Calculated properties

According to HSE, ScIn2N3 (space group P-3m1) has a calculated direct gap E_g,dir of 2.218 eV.
At the HSE06+D3(BJ) level, trigonal ordered Sn0.75Ge0.25S0.5Se1.5 (space group P3m1) (+2.4% [1-100] uniaxial strain) shows a calculated band gap of 0.64 eV.
According to evGW0@r²SCAN, tetragonal LiRbS (space group P4_2/mmc) has a calculated direct gap E_g,dir of 3.809 eV.
According to DFT-LDA, tetragonal Ga3BP4 (space group P-4m2) has a direction-averaged hole mass m_h (harmonic mean) of 0.228 m0, a Hill shear modulus of 62.57 GPa, an E_Hill of 156.9 GPa, a C11 of 193.8 GPa and a C12 of 43.23 GPa.
At the r²SCAN level, tetragonal BaGa2Se4 (space group I4/m) shows an effective mass of electrons of 0.71 m0.
According to AM05, trigonal SrYPt2Ga2 (space group P-3m1) has a ΔH_f of -0.92 eV atom⁻¹.
According to PBEsol+D3(BJ), CsSbTe2 (space group R3m) (remark: doubtful: it includes the strain energy of another functional's geometry) has a ΔH_f of -0.48 eV atom⁻¹.
According to GGA-PBEsol, Heusler TaNi2Ga has a DOS near E_F (about ±0.2 eV) of 0.544 states/eV per atom, a mean Fermi speed of 3.642 10⁵ m/s, a Hill shear modulus of 45.60 GPa, an E_Hill of 127.8 GPa, a C11 of 234.3 GPa and a C12 of 205.3 GPa.
According to M06-2X, tetragonal ordered CuIn0.5Al0.5Se2 (space group I-4) has a calculated band gap of 4.28 eV.
At the r²SCAN level, YGaH6 (space group R-3m) (+2% biaxial strain in the (0001) plane) shows a V/N of 8.8 Å3/atom.
Experimentally, Al2Se3 (Cc) has a volume of 24.63 Å³/atom (diffraction). At the r²SCAN+SOC level, Al2Se3 (space group I41md) shows a V/N of 27.9 Å3/atom.
Measurements on unstrained SiC (phase not stated) find a band gap of 3.0 eV (indirect). At the evGW0@r²SCAN level, hexagonal silicon carbide (space group P-6m2) (-2% [0001] uniaxial strain) shows a calculated band gap of 2.53 eV.
At the MS-PBEl level, quaternary Heusler MnCoNiSn shows a ΔH_f of -0.30 eV atom⁻¹.
According to PET-OMat-S (machine-learned potential), rhombohedral Li2Ni3Si (space group R-3m) has a lowest optical-branch frequency at the BZ center (negative for an imaginary mode) of 106.2 cm⁻¹.
At the PET-OMat-S (machine-learned potential) level, rhombohedral Pd2Ag3 (space group R-3m) shows a V/N of 16.7 Å3/atom.
According to mBEEF, orthorhombic BaAu2InS4 (space group I222) has a calculated band gap of 0.00 eV.